VWIrPt in Pmmm, on the lattice of VWIrNi
functional: DFT (r2SCAN)
density of states within about 0.2 eV of the Fermi energy: 0.449 states/eV per atom
Fermi-surface average of vF: 6.496 10⁵ m/s
Drude ħω_p (rms average over x, y and z): 6.686 eV
ρ0λ averaged over transport directions: 8.282 10⁻¹⁶ Ω m²

SrAl2PtPb in No. 107
functional: DFT (r2SCAN)
ΔHf: -0.7 eV per atom

ordered Cd0.75Zn0.25Te in No. 156
functional: GLLB-SC
CBM effective mass: 0.09 m₀

ordered Rb0.8K0.2H in No. 166
functional: BEEF-vdW
B0: 12 GPa

GaAl2N3 in Immm
functional: DFT (r2SCAN)
remark: without LO-TO splitting
highest Γ-point phonon frequency: 674 cm⁻¹

Y2ScAlS6 in No. 146
functional: DFT-PBEsol
harmonic mean of the directional hole effective masses: 0.496 m₀
modulus of rigidity (Hill average): 28.93 GPa
Young's modulus (Voigt–Reuss–Hill average): 77.20 GPa
elastic tensor component C11: 127.5 GPa
elastic tensor component C12: 76.01 GPa

BN (boron nitride) in No. 187, -3% uniaxial strain along [1-100]
functional: r²SCANh
calculated Eg (direct): 5.873 eV
experiment: BN (hexagonal (h-BN), P63/mmc): smallest direct gap 6.45 eV (film, doped, 300 K, photocurrent excitation spectroscopy)

Al3ScO6 in R-3
functional: r²SCAN+D3(BJ)
calculated Eg (direct): 5.330 eV

CaAuNiGe2 in No. 119
functional: DFT-PBEsol
minimum optical phonon frequency ω_min at the Γ point (imaginary modes negative): 23.24 cm⁻¹

BaGaSi in No. 187
functional: HSE12
density of states within about 0.2 eV of the Fermi energy: 0.324 states/eV per atom
Fermi-surface average of vF: 6.513 10⁵ m/s

ZnSiN2 in I-42d
functional: HISS
calculated Eg (direct): 5.488 eV
harmonic mean of the directional hole effective masses: 1.107 m₀
modulus of rigidity (Hill average): 138.8 GPa
Young's modulus (Voigt–Reuss–Hill average): 347.2 GPa
elastic tensor component C11: 355.2 GPa
elastic tensor component C12: 156.4 GPa

ordered HgSn0.5Ge0.5As1.5P0.5 in No. 1
functional: vdW-DF-cx
remark: doubtful: it includes the strain energy of another functional's geometry
ΔHf: 0.1 eV per atom

Ca4La4IrRu in No. 139, -0.5% biaxial strain in the (001) plane
functional: DFT (r2SCAN)
V/N: 36 Å^3/atom

CoAs2O6 in No. 162
functional: DFT (LDA)
remark: not the ground state; doubtful: it includes the strain energy of another functional's geometry
ΔHf: -1.3 eV per atom

NbO (niobium monoxide) in No. 221
functional: DFT-PBEsol
intrinsic resistivity at 300 K: 15 μΩ cm
experiment: resistivity 21 μΩ cm (295 K)

ordered In0.2Ga0.8P0.8Sb0.2 in No. 160
functional: DFT (r2SCAN)
ΔHf: -0.4 eV per atom

Ba4AsSe2F in No. 10
functional: hybrid DFT (HSE06)
density ρ: 4.807 g cm⁻³
average nearest-neighbour interatomic distance: 3.166 Å
cell length a: 7.848 Å
b: 4.663 Å
c: 7.979 Å
angle β between the conventional lattice vectors a and c: 108.6 degrees

PbGe3 in No. 63
functional: DFT-PBEsol
Debye temperature (elastic): 229.9 K

MgZn2SeTe2 in No. 44, on the lattice of CdZn2SeTe2
functional: DD-RSH-CAM
calculated Eg (direct): 2.830 eV

Sr4SbPBr2 in No. 119, at 4 GPa
functional: DFT (r2SCAN)
remark: doubtful
one-third of the trace of the high-frequency dielectric tensor: 6.149
directionally averaged long-wavelength refractive index: 2.480

Ga8P4As3Sb in P3m1
functional: AM05
V/N: 22 Å^3/atom

KHBr2 in No. 15
functional: DFT (LDA)
one-third of the trace of the high-frequency dielectric tensor: 2.679
directionally averaged long-wavelength refractive index: 1.637

MnCo3 in No. 166
functional: hybrid DFT (HSE06)
remark: without LO-TO splitting
highest Γ-point phonon frequency: 276 cm⁻¹

SnZrGe2O7 in No. 5
functional: DFT (r2SCAN)
harmonic mean of the directional hole effective masses: 1.978 m₀

Cu3InC in No. 221
functional: DFT (r2SCAN)
calculated Eg: 0.0 eV

AgC2N3 (silver dicyanamide) in No. 62
functional: DFT-PBEsol
remark: without LO-TO splitting
highest Γ-point phonon frequency: 2337 cm⁻¹

Mg2TaN3 in No. 36
functional: hybrid DFT (HSE06)
calculated Eg: 4.1 eV

Fr2AgGaF6 in No. 225
functional: hybrid DFT (HSE06)
calculated Eg: 4.8 eV

ordered Sc0.5Ga0.5N in No. 166, -2% uniaxial strain along [0001]
functional: hybrid DFT (HSE06)
calculated Eg (direct): 4.232 eV

GdSc3In2N6 in No. 156
functional: DFT-PBEsol
density ρ: 6.857 g cm⁻³
average nearest-neighbour interatomic distance: 2.285 Å
cell length a: 3.267 Å
c: 15.87 Å
average distance from the Gd site to its 6 nearest neighbors: 2.378 Å

Ga2Al4N5P in No. 156, +2.25% biaxial strain in the (11-20) plane, other dimensions held
functional: HSEsol+SOC
calculated Eg: 0.0 eV

Sc2InAlC in P4/mmm
functional: vdW-DF-cx
density of states within about 0.2 eV of the Fermi energy: 0.188 states/eV per atom